Simulation summary

BaSrTe2O8 [P-3m1] / PBEsol / electron effective mass: 0.51 m₀
C2N2O3 [Pnma] / rVV10 / ΔHf: 0.38 eV per atom
MoTiTa2Si4 [Pmm2], uniaxial [010] strain of -1% / r²SCAN / density of states within about 0.2 eV of the Fermi energy: 0.412 states/eV per atom / energy difference ΔE with respect to the unstrained lattice: 1.013 meV/atom / axial stress under uniaxial loading (tensile positive): -1.884 GPa
AuVZr2 [P4/mmm] / LDA / density of states within about 0.2 eV of the Fermi energy: 1.196 states/eV per atom / mean Fermi speed: 2.888 10⁵ m/s
Pd2Co [Immm] / SevenNet-0 (machine-learned potential) / B0: 183 GPa
GaCuSTe [Cc] / PBEsol (remark: without LO-TO splitting) / highest-frequency Γ mode without LO–TO splitting: 322 1/cm
CrTe2 (chromium ditelluride) [Pnnm], -1% isotropic strain within the (001) plane / HSE06 (remark: not the ground state) / magnetic moment per atom: 0.00 μB/atom; vs experiment: unstrained CrTe2 (P-3m1): saturation moment per atom = 0.7 μB (magnetisation)
Ga4Hg3PdBa2 [P-4m2] / PBEsol / volume per atom: 23.5 A^3/atom
Co4Sc5Si [P4/mmm] / r²SCAN (remark: without LO-TO splitting) / highest-frequency Γ mode without LO–TO splitting: 324 1/cm
BiCrO3 [Pm-3m], in the TiBiO3 lattice / WC / computed band gap: 0.00 eV; vs experiment: unstrained BiCrO3 (monoclinic distorted perovskite, C2/c): band gap = 1.4 eV (powder, soft X-ray emission and absorption)
Sr2MgAg4Ga3 [P-4m2] / r²SCAN / density of states within about 0.2 eV of the Fermi energy: 0.497 states/eV per atom
LaIrSn2 [Cmcm], on the lattice of LaIrGa2 / TM / density of states within about 0.2 eV of the Fermi energy: 0.418 states/eV per atom
PbBPO5 (lead borophosphate) [P3221] / LC-ωPBE / computed lowest direct bandgap: 11.46 eV / median of the optical transition energies: 17.73 eV
GaRuMn2 [P4/mmm], in the Mn2FeGa lattice / r2SCAN+SOC / computed band gap: 0.00 eV
NiCoFe2Mn [Fmm2], uniaxial [010] strain of +1% / HSE06 / computed band gap: 0.00 eV
Hf2ZnMgIr4 [I4/mmm] / MS1 / volume per atom: 15.4 A^3/atom